DFT results

Q: What does DFT-r2SCAN give for Rb2NaRhI5Br in Cm?
A: The V/N is 40.6 Å³ per atom.

Q: What does DFT-PBEsol give for tetragonal PbTiO3 in P4mm (remark: doubtful: it relaxed to a cell whose proportions differ from the given one's by over 8%)?
A: The V/N is 12.7 Å³ per atom.
Experimentally, it has a volume of 12.63 Å³/atom (diffraction).

Task: estimate the DFT-r2SCAN result for BaPtZnGe2 in I-4m2.
Answer: density of states within about 0.2 eV of the Fermi energy 0.396 states/eV per atom

Task: estimate the HSEsol result for ScCuSi in P-62m.
Answer: density of states within about 0.2 eV of the Fermi energy 0.122 states/eV per atom

Task: estimate the PET-OMat-S (machine-learned potential) result for Zn2Ni3Si in R-3m.
Answer: ΔHf -0.30 eV atom⁻¹

Task: estimate the DFT-HSE06 result for W2NbSb in P42/mmc (remark: doubtful: it includes the strain energy of another functional's geometry).
Answer: ΔHf 0.14 eV atom⁻¹

Task: estimate the HISS+SOC result for A15 Nb3Ge in Pm-3n (+3% strain along the [001] axis, no transverse cell relaxation).
Answer: calculated electronic band gap 0.00 eV
Experimentally, unstrained Nb3Ge (Pm-3n) has a band gap of 0 eV (a metal, no gap).

Task: estimate the rVV10 result for H5NBr2 in Imm2.
Answer: calculated direct gap Eg,dir 4.118 eV

Q: What does PET-OMat-S (machine-learned potential) give for NiAgCu2 in P2/m?
A: The modulus of rigidity (Hill average) is 49.12 GPa, the isotropic Young's modulus in the Voigt–Reuss–Hill (VRH) scheme is 132.1 GPa, the Hill-averaged Poisson ratio is 0.344, the aggregate compressional wave velocity VP is 4.703 km/s, the transverse acoustic velocity vT in polycrystalline form is 2.291 km/s and the Debye temperature derived from elastic moduli is 325.7 K.

Q: What does PET-MAD-S 1.6+D3(BJ) (machine-learned potential) give for In3Al2N5 in Imm2?
A: The V/N is 13.2 Å³ per atom.

Q: What does DFT-PBEsol give for CaLiLuIn in F-43m?
A: The calculated electronic band gap is 0.00 eV.

Q: What does N12 give for Al2B4N5P in R3?
A: The V/N is 8.5 Å³ per atom.

Task: estimate the SevenNet-l3i5 (machine-learned potential) result for Ta5V in Cmmm ((010) plane strained biaxially by +2.25%, remaining dimensions unchanged).
Answer: total energy per atom referenced to zero strain 21.99 meV per atom and mean in-plane stress (negative in compression) 8.476 GPa

Task: estimate the r2SCAN+D3(BJ)-ATM result for RbCdInBr6 in P312.
Answer: CBM effective mass 0.58 m₀

Task: estimate the TM result for CuAl2-type CuIn2.
Answer: ΔHf -0.04 eV atom⁻¹

Q: What does DFT (LDA) give for PtNO2F6 in Cmmm (at 6 GPa)?
A: The density of states within about 0.2 eV of the Fermi energy is 0.705 states/eV per atom, the DOS spin polarization near EF is -42.19 % and the largest on-site spin moment is 0.390 μ_B.

Q: What does evGW@r2SCAN give for GaMoO4F in P4/nmm (P = 8 GPa)?
A: The calculated electronic band gap is 6.43 eV.

Task: estimate the r2SCAN+rVV10 result for In2AlP3 in P-3m1 (biaxially strained by -2% in the (0001) plane).
Answer: calculated electronic band gap 0.00 eV

Q: What does DFT-PBEsol give for LiAgGa2S4 in I-42m?
A: The calculated direct gap Eg,dir is 1.469 eV.

Q: What does DFT-PBEsol give for TiAgCu4 in F-43m?
A: The ΔHf is -0.06 eV atom⁻¹.

Q: What does DFT-r2SCAN give for LiTeF6 in Fm-3m?
A: The V/N is 15.6 Å³ per atom.

Q: What does r2SCAN+D3(BJ)-ATM give for BaBiAsO6 in P312?
A: The CBM effective mass is 0.50 m₀.

Task: estimate the DFT-PBEsol result for Sr2ScSbO6 in Fm-3m.
Answer: average high-frequency dielectric constant 4.248, directionally averaged long-wavelength refractive index 2.061 and birefringence (ne − no) 0.000

Q: What does DFT-HSE06 give for In2AsPSe6Te2 in P1?
A: The calculated direct gap Eg,dir is 1.480 eV.